First-principles data

[r²SCAN] Pb4SnSTe4 in I4/mmm, #139: mean electron mass = 0.27 m_e
[HSE] RuNi5 in Amm2, #38, ε_biax = +1.2% in the (010) plane: net moment = 1.01 μB/atom
[r2SCAN-L] NaLaHf2O6 in R3, #146: theoretical smallest direct gap = 4.342 eV
[EAM (force field)] Cu3Al in P63/mmc, #194, ε_biax = -1.5% in the (10-10) plane: volume = 11.5 Å³/atom
[rev-vdW-DF2] HgGaBr4 in P-1, #2: volume = 31.2 Å³/atom
[r2SCAN+rVV10] 1T-TiSe2 in P-3m1: density = 5.162 g/cm³, mean distance to the nearest neighbour = 2.552 Å, lattice constant a = 3.546 Å, lattice constant c = 6.081 Å, shortest distance from Ti to another atom = 2.552 Å; vs observed: density = 5.26 g/cm³ (hexagonal), a = 3.548, c = 5.998 Å (CdI2 type)
[HSE] PtMn in P4/mmm, #123, ε_biax = +3% in the (100) plane, all other strains zero: theoretical band gap = 0.00 eV; vs observed: unstrained PtMn (P4/mmm): band gap = 0 eV (metallic, no gap)
[r²SCAN] MnCo4In3 in R-3m, #166, ε_biax = +1.5% in the (0001) plane: net moment = 0.97 μB/atom
[PET-OMat-S (machine-learned potential)] Fe4Ni3Mn in Pmmm: volume = 11.1 Å³/atom
[MVS] TiZr2S5Se in Cm, #8, ε_biax = -2.25% in the (001) plane: median energy of the optical transitions = 3.400 eV
[GGA-PBEsol] Pb4GeS5 in I4, #79: median energy of the optical transitions = 2.605 eV
[rVV10] C14H30Cl2N4O8 in P1: theoretical band gap = 4.35 eV
[PET-MAD-S 1.6 (machine-learned potential)] Ni3ZnO7 in R-3, #148: elastic constant C44 = 16.06 GPa, Poisson's ratio (Hill average) = 0.315
[GAM] Ti4Au3 in I4/mmm, #139: energy of formation = -0.18 eV/atom
[HSE] SnHgZn2S4 in I-42m, #121, ε_biax = -2% in the (001) plane: theoretical band gap = 1.88 eV
[PET-OMat-S (machine-learned potential)] Ti2RuGe2 in P4/mbm: bulk modulus = 148 GPa
[DFT-LDA] Al3GaO4 in C2, -2% biaxial strain in the (001) plane (remark: doubtful): mean electron mass = 0.90 m_e
[GGA-PBEsol] Mn3Pd4In in I4/mmm, at 2 GPa (remark: not the ground state): density of states within about 0.2 eV of the Fermi level = 0.486 states/eV per atom, spin polarisation near the Fermi level = -35.65 %, largest spin moment on one atom = 3.856 μB, magnetocrystalline anisotropy (positive for an easy axis) = -0.086 meV/atom, magnetocrystalline anisotropy per volume (positive for an easy axis) = -0.930 MJ/m³, orbital moment of the most magnetic element = 0.012 μB
[DFT-LDA] ScGeNO2 in Imma, #74 (remark: doubtful: it includes the strain energy of another functional's geometry): energy of formation = -2.03 eV/atom
[r2SCAN50] MgBeMn2Te4 in Cm, #8, uniaxial [010] strain of +4.5%: largest spin moment on one atom = 4.663 μB
[DFT-LDA] TeSe3O8 in Pm, +2% uniaxial strain along [010], other dimensions held: theoretical smallest direct gap = 3.449 eV
[r²SCAN] Y2SeO6 in I-42m, -3% biaxial strain in the (110) plane: energy relative to the unstrained cell = 21.71 meV/atom, mean in-plane stress, positive in tension = -8.531 GPa
[GGA-PBEsol] Mn3Ni7 in C2/m, #12 (remark: not the ground state): energy of formation = -0.05 eV/atom
[GGA-PBEsol] magnesium titanate in P4mm, #99: theoretical band gap = 2.89 eV; vs observed: MgTiO3 (geikielite, R-3): band gap = 3.7 eV
[r²SCAN] CaLaNi4As4 in P4/mmm, #123: density = 7.027 g/cm³, mean distance to the nearest neighbour = 2.513 Å, lattice constant a = 4.075 Å, lattice constant c = 10.15 Å, mean distance from the Ni site to its 4 nearest neighbours = 2.348 Å
[PBEsol+SOC] CoIrAl in F-43m, #216, magnetic configuration: parallel: density of states within about 0.4 eV of the Fermi level = 0.780 states/eV per atom, largest spin moment on one atom = 1.749 μB, largest orbital moment on one atom, in size = 0.127 μB
[GGA-PBEsol] La2Cu3Al4Ge in P-4m2, #115: theoretical band gap = 0.00 eV
[r2SCAN+rVV10] TiTaNiCu2 in P4/nmm, -2.4% biaxial strain in the (110) plane: density of states within about 0.2 eV of the Fermi level = 0.522 states/eV per atom
[SevenNet-0 (machine-learned potential)] Mn14FeSn in Amm2, #38: lowest optical phonon at the zone centre (negative if imaginary) = 66.77 cm⁻¹
[r²SCAN] Cr2Ni3Ir3 in Fmmm, #69: density = 14.19 g/cm³, mean distance to the nearest neighbour = 2.594 Å, lattice constant a = 7.237 Å, lattice constant b = 7.434 Å, lattice constant c = 7.454 Å, mean distance from the Ni site to its 12 nearest neighbours = 2.608 Å
[r2SCAN+D3(BJ)] platinum sesquisulfide in R-3m, #166, at p = 3 GPa: change in volume = -5.191 %
[r²SCAN] Y2CuAgSe4 in C2/m, #12, C2/m site ordering, fraction of unlike pairs = 0%: energy relative to the Pm order = 4.447 meV/atom